First-principles data

[PBE] ZrNbO4 [P2_1] (remark: doubtful: it includes the strain energy of another functional's geometry): formation energy = -2.87 eV/atom
[PBEsol] ZrNbSi2 [Pmc2_1]: formation energy = -0.81 eV/atom
[PET-MAD-S 1.6 (machine-learned potential)] TaNb2C3 [P-6m2]: bulk modulus = 243 GPa
[PBEsol] Re3Mn3In2C2 [P4mm], +0.5% biaxial strain in the (110) plane (remark: not the ground state): magnetic moment = 0.68 μB/atom
[PET-OMat-S (machine-learned potential)] PdNi6AgIn4 [Pmm2]: lowest optical phonon at the zone centre (negative if imaginary) = -34.19 cm⁻¹
[HSE06] LaGaO3 [I4/mcm]: computed band gap = 4.91 eV [experiment: LaGaO3 (Pnma): band gap = 4.4 eV]
[PBE] vacancy-ordered double perovskite Cs2PbCl6, at 3 GPa: volume = 28.9 Å³/atom [experiment: Cs2PbCl6 (Fm-3m) at ambient pressure: volume = 31.38 Å³/atom (diffraction)]
[LDA] Mn3SSe2 [C2/m], +4.5% biaxial strain in the (010) plane: largest spin moment on one atom = 3.965 μB
[PET-MAD-S 1.6 (machine-learned potential)] Cs2ZrF4Cl2 [P4/mmm] (remark: doubtful: it relaxed to a cell whose proportions differ from the given one's by over 8%): volume = 24.7 Å³/atom
[r²SCAN] B2NP [R3m]: electron effective mass = 0.40 m_e
[r²SCAN+SOC] CdGeBr6, sheet: electron affinity = 5.34 eV
[PBE] CoNi2Ge6 [I4/mmm]: formation energy = -0.16 eV/atom
[LDA] TaRuN2 [P-6m2]: density of states within about 0.2 eV of the Fermi level = 0.884 states/eV per atom, mean Fermi velocity = 2.606 10⁵ m/s
[LDA] rock-salt KBr, at 2 GPa: electron effective mass = 0.33 m_e [experiment: KBr (Fm-3m) at ambient pressure: electron mass = 0.7 m_e (polaron mass, cyclotron resonance)]
[PBE] CoIrAl2 [P4/mmm]: magnetic moment = 0.07 μB/atom
[PBEsol] InGaSe2 [I222], +2% biaxial strain in the (001) plane, other dimensions held: computed band gap = 0.21 eV